{"formula": "non-crystalline Si3N4 with 4.3 surface NH2 and 4.3 surface NH per square nanometer", "case": "reaction N-H* + Hf(NEtMe)4 → N-Hf(NEtMe)3* + HNEtMe (Hf(NEtMe)4 = tetrakis(ethylmethylamido)hafnium) at a full inhibitor layer of acetylacetone (enol) (bound by Hacac + NH2* → C5H7O2* + NH3; 3.4 per nm²), less one molecule per cell,, cell footprint 1.16 nm²", "xc": "r2SCAN+rVV10", "remark": "not checked against measurements; its edge-sharing tetrahedra may be unusually reactive; one patch of a glass that a learned potential made; the slab has a lower form", "final-state energy with products adsorbed, relative to reactants at infinite separation [eV]": 1.43, "overall energy change of reaction from isolated reactants to isolated products [eV]": 1.13}
{"formula": "Ti substituting for Si at the coincidence interface of C54 TiSi2(001) with Ti-terminated TiN(111)", "case": "one antisite defect in every 1.38 nm², 7:19 surface cells coincident, 4.2° twist, TiN lattice strained by -3.1% and -3.6%, axes ordered from a (shortest) to c (longest)", "xc": "r2SCAN", "remark": "not checked against measurements; an idealized interface, with no sites tried inside the TiN; a lower, rearranged form isn't counted; may not be fully relaxed; the host has moments that may be an artifact; the interface was relaxed in a higher electronic state; the conductor would break within itself first", "free-surface segregation energy from a substitutional site in bulk TiSi2 (negative if bound) (antisite atom on the TiN fracture surface) [eV]": 0.10}
{"formula": "AlN(0001), with NH2 on three in four of the top Al atoms and NH3 on the rest", "case": "reaction NH2* + Hacac → acac* + NH3 (Hacac = acetylacetone (enol)), 1.00 nm² cell", "xc": "optB88-vdW//r2SCAN+rVV10", "remark": "not checked against measurements; the polar slab has an unscreened field", "overall energy change of reaction from isolated reactants to isolated products [eV]": 0.58}
{"formula": "Li2MgTl", "sg": "Fm-3m, cubic", "lab value": "a = 6.803 Å (diffraction)", "xc": "PBEsol", "lattice constant a [Å]": 6.674}
{"formula": "Σ37 (743)[-111] symmetric tilt grain boundary in CsCl-type IrAl", "xc": "RPBE", "remark": "not checked against measurements; may depend on the cell's size", "excess energy of the grain boundary per unit area [J/m²]": 1.000}
{"formula": "wurtzite Al0.67Sc0.33N doped with 4.17% Y on the cation sites", "case": "no applied stress, one SQS realization with cell contents Al30Sc16Y2N48", "xc": "r2SCAN", "remark": "not checked against measurements", "a [Å]": 3.297, "c-axis length [Å]": 5.023}
{"formula": "amorphous 4:2:3 indium-gallium-zinc oxide", "case": "O atom (bonded to 3 In; 3.93 Å from the defect) at interstitial H (charge -1; as a hydroxyl; nearest metals In at 2.3 Å, Zn at 2.5 Å, In at 2.6 Å, Zn at 2.8 Å and In at 2.9 Å)", "xc": "HSE06 on r2SCAN geometries", "remark": "such values missed their lab check; a learned potential made the glass; metals trap two of the electrons, and in HSE06 such forms are almost never as stable as charge +1; includes a lasting rearrangement of the glass", "C_Q(¹⁷O) [MHz]": 3.92}
{"formula": "Si (silicon)", "case": "B at a substitutional site paired with Au at a substitutional site, charge 0, spin 1, about C1 symmetry, nucleus: Si with 3 Si at 2.34 to 2.37 Å and 1 Au at 2.49 Å, 4.07 Å from the atom with the most spin", "xc": "r2SCAN on HSE06 geometries", "remark": "the ground state is unsure", "Voronoi atomic spin population ρ [electrons]": 0.240}
{"formula": "CH2N adsorbed on Si-terminated TiSi(210) (axes b < c < a)", "xc": "r2SCAN+rVV10//rev-vdW-DF2", "remark": "the same calculation in rev-vdW-DF2 missed its lab check", "reaction energy to form it from the gases CH4, NH3 and H2 [eV]": 0.87}
{"formula": "shorted Hf0.5Zr0.5O2-based FeCAP (Pca21 phase, (111) orientation) with CoSi2(111) electrodes terminated by silicon", "case": "6 cation planes thick, ordered alloy, fluorite-type CoSi2 strained to fit the film, abrupt single-domain model, polarization counted from cubic fluorite, planes counted from the interface that the polarization points away from", "xc": "r2SCAN+rVV10", "remark": "not checked against measurements", "average Bader charge of the cations in cation plane 1 [e]": 2.59, "average Bader charge of the cations in cation plane 2 [e]": 2.67, "average Bader charge of the cations in cation plane 3 [e]": 2.67, "average Bader charge of the cations in cation plane 4 [e]": 2.67, "average Bader charge of the cations in cation plane 5 [e]": 2.67, "average Bader charge of the cations in cation plane 6 [e]": 2.54}
{"formula": "gas-phase dissociative electron attachment e⁻ + GaMe3(AsH3) → GaMe2(AsH3)⁻ + CH3", "xc": "ωB97M-V//ωB97X-D3(BJ)", "remark": "not checked against measurements", "thermodynamic threshold energy at 0 K [eV]": 2.34}
{"formula": "zinc-blende InAs", "sg": "F-43m", "xc": "PBEsol (partly with r2SCAN force constants) + Boltzmann transport (3- and 4-phonon and isotope scattering)", "remark": "the host's gap nearly or wholly closes in this functional; only informally compared with measurements", "300 K lattice thermal conductivity with phonon MFPs boundary-limited to 20 nm [W/(m K)]": 3.21, "300 K lattice thermal conductivity with phonon MFPs boundary-limited to 100 nm [W/(m K)]": 7.04, "300 K lattice thermal conductivity with phonon MFPs boundary-limited to 1000 nm [W/(m K)]": 14.2}
{"formula": "clean Ir(111)", "case": "Mo atom (in F5Mo; bonded to 5 F, and to Ir of the surface) of the adsorbed product of the step MoF6 → MoF5* + F*, surface coverage 0.98 nm⁻²", "xc": "RPBE ΔSCF on r2SCAN+rVV10 geometries", "remark": "not checked against measurements; the product may have lower forms; less sure for a transition metal in a compound", "ΔE_B(Mo 3d5/2) relative to Mo bound to 6 F in MoF6(g), with the adsorbate-free work function φ added to the Fermi-referenced E_B [eV]": -7.20}
{"formula": "Nb(110) slab with a single Zn-for-Nb substitution at 2.2 Å depth", "xc": "rev-vdW-DF2", "remark": "this method missed its lab check on pure metals", "Zn-for-Nb substitution energy vs. solid zinc and niobium [eV]": 0.38, "solute segregation energy (zero at the corresponding site 4.6 Å deep, negative where this site is more stable) [eV]": 0.36}
{"formula": "gaseous CHClBr", "case": "name: bromochloromethyl radical", "xc": "ωB97X-D3(BJ)", "harmonic vibrational frequency of mode 1 of 6 (ascending order) [cm^-1]": 248, "harmonic vibrational frequency of mode 2 of 6 (ascending order) [cm^-1]": 379, "harmonic vibrational frequency of mode 3 of 6 (ascending order) [cm^-1]": 692, "harmonic vibrational frequency of mode 4 of 6 (ascending order) [cm^-1]": 904, "harmonic vibrational frequency of mode 5 of 6 (ascending order) [cm^-1]": 1231, "harmonic vibrational frequency of mode 6 of 6 (ascending order) [cm^-1]": 3256}
{"formula": "NaLi5Sn4", "sg": "R3m", "case": "r2SCAN structure", "xc": "LAK", "(ρ₀λ)_a, constant mean free path [×10⁻¹⁶ Ω m²]": 34.4, "ρλ along the c axis at constant λ [×10⁻¹⁶ Ω m²]": 37.5, "ρ×λ figure of merit (constant mean free path, from the isotropic average of the conductivity tensor) [×10⁻¹⁶ Ω m²]": 35.4}
{"formula": "BaAu2Sb2", "sg": "P2_1/m, monoclinic", "case": "crystal structure from r2SCAN, cell edges b, a, c in order of increasing length", "xc": "LAK + Boltzmann transport with a constant mean free path", "remark": "the same calculation in r2SCAN missed its lab check; without dispersion, so weakly bound layers or chains may lie too far apart; so anisotropic that a polycrystal's value can lie far from the mean", "apparent carrier concentration from the magnitude of the mean Hall coefficient at 295 K [×10²² cm⁻³]": 1.89, "μ_H/λ at 295 K (mean free path λ in nm) [cm²/(V s)]": 1.40}
{"formula": "gas-phase dissociative attachment (e + TiF4(CO) → CO + TiF4⁻)", "xc": "ωB97M-V//ωB97X-D3(BJ)", "remark": "not checked against measurements", "thermodynamic threshold energy at 0 K [eV]": -1.64}
{"formula": "Pca2₁ ZrO2 with 6.25% Al on cation sites and compensating vacancies on 1.56% of O sites, dopants filling adjacent cation planes perpendicular to the b axis in turn", "case": "0 GPa, relaxed Zr30Al2O63 supercell, single domain, 1-axis on the long axis, 3-axis on the polarization vector as defined from cubic fluorite", "xc": "LDA", "remark": "not checked against measurements", "elastic stiffness C44 [GPa]": 73, "elastic stiffness C55 [GPa]": 69, "elastic stiffness C66 [GPa]": 105}
{"formula": "the gas-phase silylation Ru(C2H5)Cp(CO)2 + SiH4 → Ru(SiH3)Cp(CO)2 + C2H6", "xc": "PW6B95-D3(BJ)//ωB97X-D3(BJ)", "remark": "not checked against measurements; part of the path wasn't followed, so the barrier may be higher", "Δ‡H at 298 K (singlet PES, referenced to separated reactants) [kJ/mol]": 150.8}
{"formula": "reaction 3 Rh(CH2CHCH2)(CO)2(g) + 2 Si2H6(g) → Rh3Si4(s) + 3 CH3CHCH2(g) + 6 CO(g) + 9/2 H2(g)", "xc": "rev-vdW-DF2", "remark": "this method missed its lab check, putting depositions too far uphill", "reaction energy without zero-point or thermal corrections [eV]": -3.88, "reaction Gibbs energy at 200 °C with all gaseous species at partial pressures of 1 bar [eV]": -9.04, "reaction Gibbs energy at 300 °C with all gaseous species at partial pressures of 1 bar [eV]": -10.06, "reaction Gibbs energy at 400 °C with all gaseous species at partial pressures of 1 bar [eV]": -11.07}
{"formula": "unsupported 12-cation-layer (001) slab cleaved from ferroelectric o-HfO2 (Pca21)", "case": "polar direction c, 26 Å² surface cell with 1 F⁻ attached to the positive face and 1 O exchanged for F on the negative face", "xc": "one-shot HSE06 on r2SCAN+rVV10 orbitals and geometries", "remark": "not checked against measurements; the k-mesh can miss a band edge", "ionisation energy of the positively polarised face [eV]": 7.65, "E_vac − E_VBM at the negative polar surface [eV]": 8.03, "electron affinity of the positive polar surface [eV]": 2.37, "electron affinity (EA) on the face with negative polarisation charge [eV]": 2.75, "computed energy band gap (counting any surface states) [eV]": 5.28}
{"formula": "amorphous 1:1:4 indium-gallium-zinc oxide", "case": "Ga atom (bonded to 5 O; to 4 O without the defect; 4.00 Å from the defect) at an O vacancy (charge +2; the missing O was bonded to 1 In and 3 Zn; nearest metals In at 1.6 Å, Zn at 2.5 Å, Zn at 2.5 Å, Zn at 2.7 Å and Ga at 3.0 Å)", "xc": "r2SCAN", "remark": "not checked against measurements; a learned potential made the glass; without the cell's charged background, about 0.2 eV higher per unit of positive charge; with the core hole its sign may differ", "Ga 1s binding energy shift without final-state effects, relative to the Ga average in the defect-free film [eV]": 0.86, "initial-state Ga 1s core-level shift (CLS) from the same atom's binding energy in the pristine structure [eV]": 0.69}
{"formula": "first intermediate in the aqueous cleavage of the Si-Ge bond of Si(GeH3)(OH)2-GeH3 (a cluster model of SiGe) by water (helped by H3PO4)", "case": "3 further explicit waters, etchant at 1 mol/L, associative path; at this point: adduct", "xc": "B3LYP-D4/C-PCM", "interatomic distance r(Si-Ge) for the bond to the departing group [Å]": 2.485}
{"formula": "amorphous InGaZnO4 surface at a coverage of 6.9 OH per nm²", "case": "Ga atom (in CH4GaO; bonded to C and O, and to 2 O of the surface) of the adsorbed product of the step O-GaMe2* + H2O → O-GaMe(OH)* + CH4 (earlier: GaMe3 binds at O-H and loses Me as CH4), surface coverage 0.86 nm⁻²", "xc": "HSE06 ΔSCF on r2SCAN+rVV10 geometries", "remark": "its lab check passed, but had no case like this; one small patch, and a learned potential made the glass; the surface is metastable, as it has a lower form; its calibration, in a metal, may not carry over; the product may have lower forms", "binding energy E_b of the gallium 2p3/2 level with respect to the vacuum level of the surface without adsorbates (calibrated to one measured line) [eV]": 1122.55}
{"formula": "ZnO (zinc oxide)", "case": "F substitutional on O paired with a Cu substitutional on Zn, charge 0, atom: F with 3 Zn at 2.06 to 2.08 Å, part of the defect", "xc": "HSE06 ΔSCF on r2SCAN geometries", "remark": "such values missed their lab check, which had only other elements", "F 1s core-level binding energy shift relative to substitutional F on the O site in charge state +1 [eV]": -0.81}
{"formula": "α-quartz silica", "sg": "P3_221, trigonal", "case": "S substitutional on O paired with a P substitutional on Si, charge +1, C1 symmetry, atom: the defect's P, with 3 O and 1 S as neighbours", "xc": "RPBE at r2SCAN's lattice", "highest local vibrational mode (LVM) frequency with only this atom allowed to move [cm^-1]": 721}
{"formula": "gas-phase DI channel e⁻ + TiCl2(OH) → 2e⁻ + TiCl(OH)⁺ + Cl", "xc": "r2SCAN-D4//ωB97X-D3(BJ)", "remark": "not checked against measurements", "thermodynamic threshold energy at 0 K [eV]": 12.20}
{"formula": "4H-silicon carbide", "sg": "P6_3mc, hexagonal", "case": "La substitutional on C, 4H polytype, hexagonal C site, charge state -1, La relaxed off-center", "xc": "HSE06", "remark": "from a small supercell, whose images affect the defect strongly", "on-site spring constant k_min of lanthanum in the most compliant direction [eV/Å²]": 14.3, "on-site force constant of La along the intermediate principal axis [eV/Å²]": 16.0, "on-site force constant of La along the stiffest direction [eV/Å²]": 18.9}
{"formula": "CH3OH(a) → CH2OH(a) + H(a) on the Mo(321) facet", "xc": "r2SCAN+rVV10//rev-vdW-DF2", "remark": "the same calculation in rev-vdW-DF2 missed its lab check", "activation barrier relative to the adsorbed reactant [eV]": 0.69, "saddle-point energy with respect to the gaseous reactant [eV]": -0.50}
{"formula": "WC (tungsten carbide)", "sg": "P-6m2, hexagonal", "case": "freestanding 4.12-nm-thick (0001)-oriented thin film, 29 atomic planes, both outermost planes W, [1-100] transport at 300 K", "xc": "PBEsol on rescaled r2SCAN geometries", "remark": "not checked against measurements", "G_ball/W [G₀/nm]": 17.8, "ballistic conductance per unit area [×10¹⁵ S/m²]": 0.336, "ratio of ballistic conductance per cross-sectional area to that of the bulk": 1.11, "fraction of bulk conductivity at the same constant scattering time": 1.09}
{"formula": "gas-phase reaction AlH2(CH3) → Al(CH3) + H2", "xc": "PBE0-D3(BJ)", "remark": "the same calculation in ωB97M-V missed its lab check", "reaction enthalpy Δ_rH at T = 298 K [kJ/mol]": 119.5, "Δ_rS(298 K, 1 bar) [J/(mol K)]": 96}